DFT results

crystal & space group & system & method & remark & result & measured \\
\hline
W$_2$VS$_3$Se$_3$ & Cm, no. 8 & -3% biaxial strain in the (100) plane & PBEsol+DMFT & - & calculated E$_{gap}$ 0.00 eV & - \\
Ta$_2$Nb$_2$SiC$_2$ & R3m, no. 160 & +2.4% biaxial strain in the (0001) plane, other dimensions held & DFT-r2SCAN & doubtful & strain energy per atom 22.90 meV atom⁻¹ & - \\
As$_4$Te$_5$ & P2$_1$/m, no. 11 & - & optPBE-vdW & - & calculated E$_g$^dir 0.739 eV & - \\
TiRhPtCu & Pmmm, no. 47 & at 1.5 GPa & r²SCAN+D3(BJ)-ATM & - & N(E) within ~0.2 eV of E$_F$ 0.196 states/eV per atom; mean Fermi velocity ⟨v$_F$⟩ 4.278 10⁵ m/s & - \\
CuF$_3$ (copper(III) fluoride) & C2/m, no. 12 & +4.5% shear strain between [010] and [001] & HSE06+D3(BJ) & - & extinction coefficient at 589 nm 0.000 & - \\
Ba3Sr3Ir3Al2Ga & Cm & -1.6% uniaxial strain along [010] & DFT-PBEsol & - & N(E) within ~0.4 eV of E$_F$ 0.826 states/eV per atom; strain energy per atom 0.803 meV atom⁻¹; axial stress under uniaxial loading (tensile positive) -0.500 GPa & - \\
ordered In$_{0.375}$Ga$_{0.5}$Al$_{0.125}$As & Pm, no. 6 & +1% biaxial strain in the (010) plane & DFT (LDA) & - & strain energy per atom 2.058 meV atom⁻¹; mean in-plane stress σ$_∥$ (positive = tensile) 1.347 GPa & - \\
RuAg2Cu3 & P3m1 & - & DFT-r2SCAN & - & volume per atom 14.0 Å³/atom & - \\
Ti$_2$Ni$_6$B & Fm$\bar{3}$m, no. 225 & - & DFT-PBEsol & - & volume per atom 11.0 Å³/atom & - \\
Pb$_3$TaHf$_2$O$_9$ & P$\bar{3}$m1, no. 164 & - & MACE-MPA-0 (machine-learned potential) & - & Hill-averaged shear modulus G$_H$ 61.32 GPa; modulus of elasticity (Hill average) 163.6 GPa; elastic modulus C$_{11}$ 234.4 GPa; elastic modulus C$_{12}$ 125.0 GPa; elastic modulus C$_{13}$ 128.7 GPa; elastic modulus C$_{33}$ 241.0 GPa & - \\
CaScAg$_2$Ge$_2$ & P$\bar{3}$m1, no. 164 & - & MACE-MPA-0 (machine-learned potential) & - & Hill-averaged shear modulus G$_H$ 32.71 GPa; modulus of elasticity (Hill average) 83.79 GPa; elastic modulus C$_{11}$ 136.2 GPa; elastic modulus C$_{12}$ 68.34 GPa; elastic modulus C$_{13}$ 30.89 GPa; elastic modulus C$_{33}$ 78.67 GPa & - \\
Ca$_2$CuFeO$_3$Se & P4/nmm, no. 129 & - & DFT-r2SCAN & - & N(E) within ~0.4 eV of E$_F$ 0.186 states/eV per atom; spin polarization P close to the Fermi level -66.76 %; max. atomic spin moment m$_s$ 3.880 μB & Ca2CuFeO3Se (P-42m): ordered moment = 4.02 μB (for Fe, 8 K, neutron powder diffraction) \\